Relaxed structures from a DFT study of interstitial W in MgF2 (P42/mnm)

They can include metastable forms and reference structures, such as a clean host or a free molecule. Learned potentials proposed many of the starting structures, and made any amorphous part.

A periodic cell (F52Mg26W, charge +4, atomic moments summing to 2 μB), relaxed in r2SCAN with forces of up to 0.58 eV/Å left:
79
Lattice="9.2388 0 -3.0447 0 4.6194 -9.1341 4.6194 9.2388 0" pbc="T T T"
F 10.491 13.106 -10.802
F 10.257 8.549 -10.69
Mg 11.532 11.272 -10.697
Mg 6.969 7.213 -10.619
F 8.244 9.936 -10.627
F 8.012 5.38 -10.513
Mg 9.407 4.657 -9.18
F 10.618 6.163 -9.242
F 3.329 7.773 -9.163
F 7.96 12.142 -9.152
F 12.487 12.402 -9.195
W 2.332 4.614 -9.138
Mg 6.538 4.593 -9.085
F 1.309 6.34 -9.118
F 5.936 6.35 -9.141
F 8.017 7.778 -9.094
Mg 4.632 9.244 -9.136
Mg 9.321 9.214 -9.091
F 5.933 10.713 -9.108
F 10.572 10.719 -9.115
F 8.075 5.385 -7.819
F 1.184 3.832 -7.725
F 3.441 5.441 -7.735
F 5.678 3.756 -7.622
Mg 6.981 7.115 -7.561
F 10.335 8.412 -7.586
F 5.692 8.538 -7.585
F 3.63 9.932 -7.567
F 12.916 10.064 -7.586
Mg 2.374 7.268 -7.535
F 8.361 9.95 -7.545
Mg 6.987 11.209 -7.526
Mg 11.545 11.392 -7.549
F 3.262 3.139 -6.189
F 7.902 3.181 -6.174
Mg 9.147 4.684 -6.161
F 5.933 6.126 -6.186
F 10.499 6.127 -6.165
Mg 4.653 4.587 -6.131
F 8.004 7.741 -6.017
F 3.401 7.762 -6.022
Mg 4.681 9.224 -6.017
Mg 9.357 9.183 -6.021
F 5.911 10.737 -6.029
F 10.601 10.685 -6.008
F 3.62 5.434 -4.651
Mg 2.323 2.313 -4.568
Mg 6.958 2.475 -4.634
F 0.975 3.817 -4.593
F 5.586 3.802 -4.598
F 10.142 3.916 -4.636
F 8.167 5.455 -4.597
Mg 11.521 6.752 -4.621
Mg 6.885 6.932 -4.587
F 12.825 10.11 -4.557
Mg 2.38 6.936 -4.549
F 5.643 8.433 -4.486
F 8.291 10.049 -4.544
F 10.426 8.481 -4.362
F 3.355 3.129 -3.11
F 7.93 3.147 -3.067
Mg 4.584 4.644 -3.121
Mg 9.18 4.653 -3.091
F 5.866 6.106 -3.114
F 10.485 6.087 -3.089
Mg 11.963 9.273 -3.096
F 6.015 1.465 -2.988
F 12.566 7.517 -3.04
Mg 9.095 9.21 -2.998
Mg 4.61 9.282 -3.007
F 1.382 1.489 -2.947
F 3.332 7.742 -2.95
F 7.885 7.703 -2.94
Mg 2.279 2.659 -1.613
F 5.633 3.934 -1.57
F 3.571 5.329 -1.553
Mg 6.892 6.601 -1.6
F 3.46 0.799 -1.411
F 5.823 8.428 -1.404

A periodic cell (F52Mg26W, charge +2, atomic moments summing to 1.9 μB), relaxed in r2SCAN with forces of up to 0.30 eV/Å left:
79
Lattice="9.2388 0 -3.0447 0 4.6194 -9.1341 4.6194 9.2388 0" pbc="T T T"
F 10.162 8.362 -10.673
Mg 11.556 11.448 -10.658
F 10.244 12.947 -10.73
F 8.247 5.558 -10.568
Mg 6.935 7.056 -10.64
F 8.33 10.141 -10.628
F 10.674 6.013 -9.18
F 12.471 12.47 -9.171
Mg 5.182 4.497 -9.07
W 2.322 4.629 -9.122
Mg 9.237 4.657 -9.095
F 6.079 6.133 -9.122
F 3.198 7.801 -9.146
F 7.889 7.881 -9.132
Mg 9.3 9.235 -9.116
Mg 4.627 9.252 -9.127
F 6.055 10.703 -9.109
F 10.643 10.683 -9.096
F 8.312 12.325 -8.87
F 0.932 3.822 -7.778
F 3.814 5.386 -7.768
F 8.315 5.56 -7.617
Mg 2.32 7.038 -7.566
Mg 6.99 7.016 -7.585
F 10.224 8.328 -7.613
F 5.575 8.382 -7.627
F 8.353 10.028 -7.576
F 3.717 10.102 -7.601
F 12.97 10.124 -7.64
Mg 11.643 11.51 -7.572
Mg 7.01 11.347 -7.528
F 5.777 3.769 -7.443
F 3.209 3.23 -6.129
F 7.904 3.198 -6.057
Mg 9.19 4.676 -6.097
F 10.614 6.035 -6.118
F 5.978 6.098 -6.109
F 3.292 7.795 -6.083
Mg 4.654 9.211 -6.082
Mg 9.303 9.209 -6.069
F 5.995 10.658 -6.057
F 10.588 10.688 -6.108
Mg 4.662 4.618 -6.048
F 7.877 7.851 -6.046
F 12.715 10.116 -4.722
Mg 2.317 2.323 -4.56
Mg 6.85 2.375 -4.592
F 0.914 3.725 -4.571
F 10.139 3.856 -4.589
F 3.694 5.515 -4.588
F 8.268 5.557 -4.552
Mg 2.337 6.921 -4.552
Mg 11.502 6.869 -4.58
Mg 6.916 6.963 -4.567
F 5.523 3.761 -4.525
F 10.178 8.327 -4.548
F 5.56 8.37 -4.532
F 8.339 10.159 -4.55
Mg 8.689 0.15 -3.094
F 3.259 3.226 -3.065
F 7.849 3.201 -3.068
Mg 9.192 4.649 -3.05
Mg 9.255 9.227 -3.07
Mg 4.591 9.266 -3.072
F 1.424 1.416 -2.991
F 6.02 1.415 -2.993
Mg 4.601 4.674 -3.039
F 10.603 6.003 -3.033
F 5.962 6.09 -3.036
F 3.276 7.786 -3.011
F 12.412 7.752 -3.042
F 7.818 7.872 -2.986
Mg 2.244 2.539 -1.594
Mg 6.934 6.846 -1.554
F 5.536 3.783 -1.52
F 3.678 5.503 -1.494
F 3.698 0.823 -1.343
F 5.439 8.503 -1.35
F 0.943 1.558 -0.254

A periodic cell (F52Mg26W, atomic moments summing to 1.8 μB), relaxed in r2SCAN with forces of up to 0.15 eV/Å left:
79
Lattice="9.2388 0 -3.0447 0 4.6194 -9.1341 4.6194 9.2388 0" pbc="T T T"
Mg 6.934 6.989 -10.662
F 8.251 9.978 -10.723
Mg 11.568 11.499 -10.654
F 10.333 13.01 -10.73
F 8.169 5.477 -10.584
F 10.253 8.507 -10.594
F 8.191 12.184 -9.561
F 3.202 7.862 -9.164
W 2.322 4.627 -9.129
Mg 4.949 4.568 -9.127
Mg 9.227 4.681 -9.1
F 6.062 6.1 -9.124
F 10.638 6.078 -9.099
F 7.868 7.853 -9.126
Mg 4.632 9.242 -9.135
Mg 9.229 9.286 -9.128
F 6.062 10.623 -9.107
F 10.624 10.701 -9.11
F 12.482 12.456 -9.125
F 1.07 6.302 -8.711
F 0.873 3.804 -7.591
F 8.333 5.55 -7.595
Mg 11.524 6.948 -7.586
Mg 6.949 6.966 -7.589
F 10.115 8.343 -7.616
F 5.543 8.352 -7.601
F 3.725 10.135 -7.611
F 8.35 10.179 -7.596
F 13.005 10.19 -7.61
Mg 6.981 11.547 -7.587
Mg 11.597 11.54 -7.594
F 5.597 3.724 -7.54
Mg 2.394 7.126 -7.484
F 3.94 5.931 -7.326
F 7.853 3.227 -6.078
Mg 9.241 4.617 -6.091
Mg 4.637 4.677 -6.052
F 6.146 5.975 -6.065
F 10.638 5.997 -6.089
F 7.866 7.87 -6.093
F 12.359 7.891 -6.116
Mg 9.263 9.249 -6.091
Mg 4.663 9.271 -6.077
F 10.65 10.641 -6.103
F 6.036 10.672 -6.102
F 3.249 3.239 -6.048
F 3.185 8.002 -5.951
Mg 2.323 2.313 -4.569
Mg 6.906 2.327 -4.588
F 0.919 3.725 -4.572
F 5.498 3.676 -4.572
F 10.154 3.688 -4.586
F 8.389 5.524 -4.566
Mg 6.979 6.918 -4.595
Mg 11.555 6.899 -4.593
F 5.567 8.316 -4.61
F 10.169 8.316 -4.588
F 8.347 10.142 -4.566
F 12.906 10.143 -4.642
F 3.697 5.551 -4.527
F 6.077 5.864 -3.187
Mg 8.93 0.063 -3.052
F 1.396 1.389 -3.09
F 6.022 1.411 -3.058
F 7.877 3.166 -3.072
Mg 4.6 4.595 -3.06
Mg 9.275 4.58 -3.055
F 10.636 6.014 -3.055
F 7.866 7.789 -3.082
F 12.44 7.768 -3.058
Mg 4.628 9.19 -3.085
Mg 9.277 9.186 -3.082
F 3.229 3.193 -3.035
F 5.327 7.936 -1.811
Mg 6.87 6.737 -1.654
Mg 2.284 2.32 -1.551
F 3.77 0.822 -1.547
F 5.537 3.73 -1.526
F 3.721 5.514 -1.535

A periodic cell (F52Mg26W, charge -2, atomic moments summing to 1.7 μB), relaxed in r2SCAN with forces of up to 0.22 eV/Å left:
79
Lattice="9.2388 0 -3.0447 0 4.6194 -9.1341 4.6194 9.2388 0" pbc="T T T"
F 9.522 6.203 -11.117
F 10.198 12.642 -10.784
Mg 11.55 11.291 -10.707
Mg 6.65 6.913 -10.572
F 8.22 10.163 -10.637
F 10.058 8.551 -10.523
F 7.636 5.155 -10.255
F 1.977 5.623 -9.582
Mg 6.089 4.431 -9.17
Mg 0.095 4.635 -9.138
Mg 9.171 4.72 -9.141
W 4.225 6.099 -9.139
F 7.775 7.801 -9.112
F 2.647 8.026 -9.144
Mg 4.699 8.963 -9.122
F 5.903 10.59 -9.107
F 10.576 10.574 -9.072
F 7.698 12.347 -9.078
Mg 9.06 9.274 -9.043
F 12.289 12.327 -9.037
F 10.484 6.107 -8.871
F 8.127 5.481 -7.6
Mg 6.592 6.893 -7.646
F 3.7 10.016 -7.616
Mg 6.828 11.53 -7.593
F 5.548 3.48 -7.461
F 0.787 3.698 -7.542
Mg 1.946 6.995 -7.501
Mg 11.51 6.997 -7.534
F 10.095 8.389 -7.542
F 8.245 10.146 -7.496
F 12.89 10.071 -7.548
Mg 11.477 11.336 -7.49
F 5.785 8.636 -7.353
F 3.348 5.631 -7.256
Mg 4.595 4.635 -6.165
F 3.156 3.241 -6.091
F 7.772 3.179 -6.079
Mg 9.092 4.685 -6.102
F 7.846 7.75 -6.06
F 10.562 6.038 -6.046
F 3.093 7.928 -6.033
F 12.404 7.866 -6.022
Mg 4.577 9.248 -6.035
Mg 9.154 9.187 -6.005
F 10.628 10.514 -5.956
F 5.86 10.772 -6.016
F 5.965 6.024 -5.914
Mg 2.258 2.377 -4.592
F 0.759 3.75 -4.581
F 5.431 3.698 -4.579
F 9.872 3.682 -4.606
F 3.678 5.634 -4.587
F 8.236 10.142 -4.581
F 8.383 0.95 -4.539
Mg 6.909 2.339 -4.523
F 8.251 5.554 -4.507
Mg 11.525 6.905 -4.52
Mg 6.919 6.998 -4.523
F 10.082 8.27 -4.5
F 5.506 8.375 -4.524
F 2.962 3.523 -3.162
F 6.076 1.314 -3.145
F 1.28 1.475 -3.131
Mg 4.547 4.741 -3.101
F 10.599 5.906 -3.104
F 5.949 6.139 -3.062
F 7.743 3.223 -2.999
Mg 9.118 4.6 -2.994
F 12.483 7.781 -3.016
F 7.782 7.918 -2.969
Mg 4.605 9.233 -3.001
Mg 9.265 9.234 -2.928
F 3.755 1.479 -2.079
F 5.641 3.955 -1.761
Mg 2.12 2.499 -1.682
F 3.663 5.508 -1.497
Mg 6.855 6.926 -1.463
F 5.415 8.245 -1.539

A periodic cell (F52Mg26W, charge -4, atomic moments summing to 1.6 μB), relaxed in r2SCAN with forces of up to 0.35 eV/Å left:
79
Lattice="9.2388 0 -3.0447 0 4.6194 -9.1341 4.6194 9.2388 0" pbc="T T T"
F 10.61 13.052 -10.943
F 8.344 5.46 -10.812
Mg 7.108 7 -10.738
F 8.294 10.179 -10.718
Mg 11.945 11.635 -10.631
F 10.267 8.686 -10.428
F 8.81 12.39 -9.456
F 6.393 6.088 -9.262
Mg 4.553 9.088 -9.205
F 5.987 10.358 -9.17
Mg 5.609 4.37 -9.083
F 3.1 7.87 -9.15
F 7.875 8.003 -9.136
Mg 9.193 9.504 -9.093
F 10.769 10.715 -9.097
F 7.373 3.541 -8.898
F 10.168 6.418 -8.94
W 2.701 4.6 -8.718
F 4.526 5.572 -7.964
F 3.653 9.918 -7.65
F 12.956 10.142 -7.693
Mg 1.954 6.994 -7.629
Mg 6.946 6.962 -7.596
Mg 11.432 7.009 -7.642
F 5.506 8.245 -7.64
F 10.123 8.544 -7.558
Mg 6.582 11.492 -7.594
F 8.24 10.215 -7.55
Mg 11.576 11.502 -7.506
F 8.195 5.585 -7.419
F 5.58 3.553 -7.246
F 4.632 12.043 -7.036
Mg 0.727 4.618 -6.625
Mg 4.352 4.659 -6.173
Mg 9.256 4.661 -6.205
F 12.301 7.923 -6.171
F 10.562 6.143 -6.133
F 3.191 7.78 -6.081
Mg 4.611 9.117 -6.124
F 7.955 3.152 -6.048
F 5.968 6.058 -5.993
F 7.791 7.893 -6.04
Mg 9.162 9.309 -6.033
F 6.107 10.383 -5.961
F 10.662 10.592 -6.009
F 3.33 2.995 -5.843
F 10.349 3.936 -4.843
F 0.966 3.769 -4.672
Mg 6.905 2.38 -4.567
F 5.482 3.741 -4.604
F 8.393 5.539 -4.572
Mg 11.539 6.913 -4.601
F 5.469 8.249 -4.575
F 10.129 8.324 -4.572
F 12.894 10.138 -4.646
Mg 2.289 2.259 -4.48
F 3.599 5.544 -4.495
Mg 6.927 6.862 -4.507
F 8.31 10.074 -4.44
F 12.593 7.764 -3.219
F 1.276 1.402 -3.082
F 6.047 1.456 -3.096
F 7.634 3.461 -3.114
Mg 4.602 4.545 -3.071
Mg 9.371 4.548 -3.072
Mg 4.541 9.22 -3.118
F 9.835 2.588 -3.036
F 3.237 3.099 -2.983
F 6.051 5.898 -3.045
F 10.712 6.034 -3.048
F 7.84 7.825 -3.038
Mg 9.295 9.21 -2.979
F 5.244 7.996 -1.894
F 3.677 5.471 -1.591
F 3.904 0.881 -1.472
F 5.492 3.601 -1.549
Mg 2.103 2.17 -1.362
Mg 6.875 7.004 -1.398
Mg 4.777 9.202 -0.183

A periodic cell (F52Mg26W, charge +6), relaxed in r2SCAN with forces of up to 0.49 eV/Å left:
79
Lattice="9.2388 0 -3.0447 0 4.6194 -9.1341 4.6194 9.2388 0" pbc="T T T"
F 10.44 13.093 -10.76
F 10.139 8.408 -10.664
Mg 6.937 7.214 -10.587
F 8.258 10.047 -10.571
Mg 11.501 11.257 -10.65
F 7.946 5.383 -10.45
Mg 9.311 4.535 -9.169
F 3.322 7.793 -9.207
Mg 4.567 9.281 -9.226
F 5.901 10.729 -9.207
F 7.965 12.346 -9.242
F 12.446 12.391 -9.154
Mg 6.477 4.613 -9.079
F 1.386 6.127 -9.133
F 5.948 6.402 -9.057
F 7.974 7.87 -9.069
Mg 9.338 9.226 -9.076
F 10.606 10.675 -9.07
W 2.316 4.539 -8.626
F 5.346 12.993 -7.976
F 3.741 5.57 -7.915
F 8.123 5.402 -7.802
F 5.67 3.773 -7.577
F 10.338 8.295 -7.617
Mg 7.04 7.126 -7.547
Mg 2.497 7.507 -7.54
F 5.824 8.751 -7.537
F 3.547 9.775 -7.535
F 12.875 10.042 -7.51
F 8.513 10.065 -7.496
Mg 6.756 10.541 -7.546
Mg 11.527 11.404 -7.497
F 2.87 3.508 -7.043
F 1.64 5.633 -6.907
F 5.947 6.261 -6.17
F 7.901 3.189 -6.141
Mg 4.795 4.737 -6.118
Mg 9.168 4.672 -6.111
F 10.526 6.107 -6.126
F 8.001 7.823 -6.015
Mg 9.425 9.16 -5.972
F 10.646 10.648 -5.959
F 3.408 7.675 -5.93
Mg 4.623 9.215 -5.906
F 5.838 10.808 -5.949
F 3.565 5.363 -4.704
Mg 6.953 2.468 -4.592
F 1.013 3.828 -4.597
F 5.52 3.757 -4.636
F 10.115 3.84 -4.571
F 8.176 5.498 -4.593
Mg 6.918 6.999 -4.567
Mg 11.456 6.725 -4.53
F 8.258 10.106 -4.549
Mg 2.19 2.223 -4.409
F 5.615 8.467 -4.414
F 12.821 10.119 -4.447
Mg 2.508 6.971 -4.347
F 10.379 8.463 -4.3
F 5.837 6.103 -3.151
F 3.319 3.071 -3.072
Mg 4.565 4.597 -3.126
Mg 9.114 4.653 -3.063
F 7.862 3.182 -3.029
F 10.476 6.004 -3.012
F 12.499 7.465 -2.985
F 7.839 7.774 -2.958
Mg 11.906 9.242 -3.043
F 1.335 1.44 -2.863
F 5.962 1.454 -2.933
Mg 4.567 9.302 -2.896
Mg 9.035 9.276 -2.928
F 3.349 7.762 -2.8
Mg 6.869 6.683 -1.667
Mg 2.26 2.571 -1.57
F 5.597 3.924 -1.571
F 3.533 5.335 -1.602
F 3.309 0.676 -1.098
F 5.959 8.537 -1.083

A periodic cell (F52Mg26W, charge -3, atomic moments summing to 0.9 μB), relaxed in r2SCAN with forces of up to 0.24 eV/Å left:
79
Lattice="9.2388 0 -3.0447 0 4.6194 -9.1341 4.6194 9.2388 0" pbc="T T T"
Mg 9.256 4.646 -12.142
F 9.598 6.23 -11.153
F 10.218 12.65 -10.784
F 8.232 10.159 -10.666
Mg 11.555 11.295 -10.695
Mg 6.608 6.906 -10.541
F 7.706 5.117 -10.37
F 10.012 8.537 -10.388
F 2.028 5.627 -9.608
Mg 9.183 4.755 -9.15
Mg 6.085 4.431 -9.149
W 4.17 6.053 -9.122
F 7.771 7.821 -9.089
F 2.229 8.247 -9.146
Mg 4.678 8.851 -9.118
F 5.899 10.556 -9.104
F 10.581 10.568 -9.07
F 7.689 12.319 -9.076
Mg 9.011 9.308 -9.012
F 12.302 12.329 -9.027
F 10.467 6.151 -8.865
Mg 6.51 6.878 -7.684
F 8.13 5.493 -7.621
F 3.705 10.016 -7.593
Mg 6.802 11.526 -7.586
F 5.52 3.396 -7.456
F 0.777 3.694 -7.541
Mg 11.507 7.008 -7.535
Mg 2.006 7.074 -7.526
F 10.109 8.42 -7.52
F 12.917 10.07 -7.533
F 8.239 10.167 -7.459
Mg 11.487 11.319 -7.498
F 3.215 5.532 -7.272
F 5.846 8.659 -7.306
Mg 4.605 4.657 -6.249
F 3.154 3.232 -6.087
F 7.746 3.187 -6.11
Mg 9.063 4.703 -6.125
F 10.557 6.047 -6.05
F 7.898 7.744 -6.014
F 3.124 7.932 -5.994
Mg 4.6 9.239 -6.026
Mg 9.167 9.196 -5.995
F 5.85 10.787 -5.995
F 5.984 6.032 -5.88
F 10.654 10.502 -5.945
F 9.82 3.625 -4.742
Mg 2.262 2.382 -4.582
F 5.442 3.715 -4.612
F 0.777 3.777 -4.593
F 3.667 5.634 -4.607
F 8.244 10.146 -4.581
F 8.377 0.949 -4.539
Mg 6.916 2.367 -4.525
F 8.273 5.526 -4.48
Mg 11.533 6.894 -4.527
Mg 6.954 6.987 -4.511
F 10.111 8.276 -4.504
F 5.539 8.384 -4.502
F 6.072 1.327 -3.164
F 3.012 3.503 -3.177
F 1.313 1.48 -3.115
Mg 4.562 4.746 -3.131
F 10.564 5.972 -3.099
F 5.934 6.164 -3.066
F 7.781 3.209 -3.004
Mg 9.248 4.503 -2.992
F 12.485 7.752 -3.027
F 3.185 7.867 -2.978
F 7.795 7.909 -2.959
Mg 4.642 9.241 -2.98
Mg 9.296 9.207 -2.94
F 3.758 1.397 -2.095
F 5.662 3.964 -1.804
Mg 2.19 2.555 -1.646
F 3.652 5.502 -1.534
Mg 6.845 6.9 -1.46
F 5.413 8.252 -1.498

A periodic cell (F52Mg26W, charge -1, atomic moments summing to 2.6 μB), relaxed in r2SCAN with forces of up to 0.31 eV/Å left:
79
Lattice="9.2388 0 -3.0447 0 4.6194 -9.1341 4.6194 9.2388 0" pbc="T T T"
Mg 6.949 6.967 -10.686
F 8.299 10.038 -10.746
F 10.207 12.966 -10.698
F 8.286 5.521 -10.606
F 10.209 8.446 -10.568
Mg 11.547 11.522 -10.628
F 8.104 12.083 -9.334
Mg 4.881 4.724 -9.159
F 7.665 3.318 -9.056
W 2.325 4.63 -9.136
Mg 9.211 4.62 -9.109
F 10.649 6.029 -9.123
F 6.189 6.073 -9.104
F 3.199 7.927 -9.142
F 7.844 7.894 -9.137
Mg 4.63 9.243 -9.135
Mg 9.193 9.309 -9.122
F 6.061 10.559 -9.13
F 10.624 10.655 -9.101
F 1.138 6.397 -8.927
F 5.514 3.734 -7.568
F 8.389 5.583 -7.585
Mg 11.512 6.948 -7.611
Mg 6.979 6.976 -7.576
F 5.538 8.336 -7.595
F 10.082 8.329 -7.615
F 3.714 10.143 -7.592
F 8.31 10.173 -7.564
F 12.989 10.208 -7.611
Mg 6.855 11.572 -7.568
Mg 11.53 11.555 -7.587
Mg 2.39 7.081 -7.52
F 5.08 12.554 -7.394
F 4.019 5.967 -7.346
F 7.837 3.244 -6.09
Mg 9.261 4.603 -6.095
Mg 4.63 4.666 -6.066
F 6.184 5.952 -6.051
F 10.658 5.981 -6.113
F 7.848 7.884 -6.068
F 12.324 7.913 -6.13
Mg 4.646 9.254 -6.071
Mg 9.245 9.262 -6.086
F 10.663 10.626 -6.093
F 3.224 3.248 -6.035
F 3.16 7.994 -5.974
F 6.095 10.554 -6.037
Mg 2.324 2.314 -4.57
Mg 6.97 2.314 -4.597
F 0.878 3.68 -4.574
F 5.512 3.657 -4.571
F 10.195 3.688 -4.618
F 8.425 5.535 -4.565
Mg 6.994 6.917 -4.571
Mg 11.525 6.891 -4.605
F 5.527 8.273 -4.594
F 10.115 8.283 -4.595
F 12.985 10.136 -4.623
F 8.388 10.187 -4.563
F 3.738 5.593 -4.545
F 6.106 5.869 -3.166
F 6.225 1.304 -3.128
F 1.423 1.38 -3.108
F 7.876 3.212 -3.079
F 3.17 3.312 -3.101
Mg 4.617 4.613 -3.067
Mg 9.314 4.552 -3.058
F 7.857 7.834 -3.058
F 12.311 7.795 -3.075
Mg 4.638 9.201 -3.073
Mg 9.293 9.246 -3.07
F 10.66 5.973 -3.044
Mg 13.597 9.164 -3.022
F 5.258 7.903 -1.792
F 4.201 1.325 -1.746
Mg 2.414 2.286 -1.571
Mg 6.876 6.777 -1.621
F 5.548 3.727 -1.544
F 3.727 5.532 -1.542

A periodic cell (F52Mg26W, charge +1, atomic moments summing to 0.9 μB), relaxed in r2SCAN with forces of up to 0.21 eV/Å left:
79
Lattice="9.2388 0 -3.0447 0 4.6194 -9.1341 4.6194 9.2388 0" pbc="T T T"
F 10.415 13.002 -10.849
F 8.243 9.928 -10.715
Mg 11.611 11.473 -10.668
Mg 6.891 7.013 -10.647
F 10.26 8.559 -10.601
F 8.087 5.484 -10.467
F 8.236 12.234 -9.643
Mg 5.012 4.453 -9.272
F 6.034 10.682 -9.166
W 2.324 4.621 -9.14
F 5.929 6.118 -9.12
F 3.23 7.802 -9.105
F 7.868 7.831 -9.115
Mg 4.632 9.243 -9.136
Mg 9.233 9.279 -9.114
F 10.595 10.746 -9.127
F 12.497 12.439 -9.125
Mg 9.216 4.705 -9.029
F 10.526 6.183 -9.015
F 1.029 6.252 -8.626
F 5.565 3.756 -7.584
Mg 6.928 6.96 -7.61
F 5.567 8.383 -7.613
F 10.208 8.418 -7.604
F 3.717 10.09 -7.596
F 12.967 10.134 -7.594
F 8.307 10.161 -7.622
Mg 6.907 11.5 -7.579
Mg 11.592 11.535 -7.593
F 0.937 3.907 -7.526
F 3.377 5.531 -7.452
F 8.252 5.504 -7.54
Mg 11.557 6.963 -7.539
Mg 2.289 7.162 -7.441
F 3.249 3.173 -6.087
F 7.885 3.185 -6.083
Mg 4.577 4.629 -6.082
Mg 9.252 4.607 -6.072
F 10.623 6.038 -6.063
F 5.936 6.067 -6.135
F 7.88 7.829 -6.118
Mg 4.67 9.245 -6.059
Mg 9.252 9.259 -6.111
F 5.981 10.688 -6.083
F 10.62 10.681 -6.098
F 3.293 7.867 -5.973
Mg 2.323 2.313 -4.569
Mg 6.912 2.333 -4.588
F 5.537 3.734 -4.587
F 10.196 3.705 -4.56
F 0.948 3.753 -4.551
F 8.295 5.448 -4.578
F 3.644 5.497 -4.567
Mg 6.946 6.904 -4.642
Mg 11.575 6.906 -4.571
F 5.62 8.37 -4.57
F 10.252 8.363 -4.642
F 8.318 10.114 -4.587
F 12.94 10.113 -4.597
F 5.971 6 -3.163
F 7.978 7.684 -3.167
Mg 9.287 9.163 -3.153
F 6.006 1.428 -3.057
F 1.397 1.454 -3.05
F 7.907 3.121 -3.054
F 3.282 3.178 -3.055
Mg 4.594 4.621 -3.078
Mg 9.27 4.588 -3.067
F 10.635 6.036 -3.066
F 12.574 7.748 -3.062
Mg 4.687 9.238 -3.054
F 3.328 7.8 -3.001
Mg 8.872 0.175 -2.91
Mg 6.976 6.706 -1.695
F 5.884 8.335 -1.685
F 3.708 0.722 -1.611
Mg 2.356 2.366 -1.559
F 5.547 3.776 -1.541
F 3.696 5.483 -1.524

A periodic cell (F52Mg26W, charge +5, atomic moments summing to 1 μB), relaxed in r2SCAN with forces of up to 0.33 eV/Å left:
79
Lattice="9.2388 0 -3.0447 0 4.6194 -9.1341 4.6194 9.2388 0" pbc="T T T"
F 10.45 13.084 -10.763
Mg 11.508 11.255 -10.658
Mg 6.953 7.212 -10.602
F 10.17 8.443 -10.648
F 8.24 10.019 -10.613
F 7.966 5.348 -10.479
F 5.864 10.648 -9.301
Mg 9.316 4.447 -9.203
F 3.299 7.842 -9.209
Mg 4.577 9.25 -9.226
F 7.85 12.164 -9.16
F 12.434 12.368 -9.151
Mg 6.486 4.616 -9.083
F 1.423 6.203 -9.129
F 5.963 6.404 -9.076
F 8.004 7.833 -9.091
Mg 9.3 9.251 -9.076
F 10.582 10.687 -9.075
W 2.34 4.55 -8.563
F 8.136 5.39 -7.825
F 3.722 5.732 -7.797
F 5.523 12.675 -7.767
F 5.694 3.786 -7.586
Mg 7.033 7.154 -7.552
Mg 2.445 7.379 -7.583
F 10.302 8.345 -7.586
F 5.82 8.746 -7.561
Mg 6.717 10.804 -7.626
F 3.617 9.874 -7.543
F 8.4 10.033 -7.492
F 12.897 10.053 -7.515
Mg 11.526 11.401 -7.508
F 3.07 3.613 -6.91
F 1.549 5.588 -6.891
Mg 4.713 4.755 -6.175
F 5.951 6.246 -6.176
F 7.898 3.189 -6.147
Mg 9.169 4.674 -6.133
F 10.521 6.122 -6.143
F 3.323 7.75 -5.963
F 8.003 7.796 -5.996
Mg 9.368 9.186 -5.965
F 10.602 10.671 -5.98
Mg 4.645 9.215 -5.941
F 5.917 10.75 -5.925
F 5.48 3.782 -4.669
F 3.567 5.44 -4.685
Mg 6.916 2.49 -4.611
F 1.009 3.798 -4.592
F 10.127 3.845 -4.599
F 8.182 5.478 -4.598
Mg 6.91 6.968 -4.566
Mg 11.461 6.732 -4.541
F 8.283 10.107 -4.504
F 12.796 10.145 -4.498
Mg 2.222 2.224 -4.409
Mg 2.485 7.032 -4.362
F 5.593 8.426 -4.423
F 10.379 8.469 -4.308
F 3.309 3.09 -3.062
F 7.867 3.172 -3.053
Mg 4.556 4.623 -3.132
Mg 9.134 4.635 -3.07
F 5.861 6.097 -3.129
Mg 11.925 9.255 -3.077
F 10.476 6.015 -3.027
F 12.506 7.486 -2.997
F 7.841 7.775 -2.971
F 1.377 1.41 -2.869
F 5.97 1.451 -2.939
Mg 4.596 9.296 -2.891
Mg 9.04 9.268 -2.882
F 3.342 7.782 -2.803
F 5.559 3.858 -1.61
F 3.538 5.352 -1.608
Mg 6.883 6.728 -1.638
Mg 2.26 2.542 -1.549
F 3.38 0.608 -1.056
F 5.926 8.558 -1.029
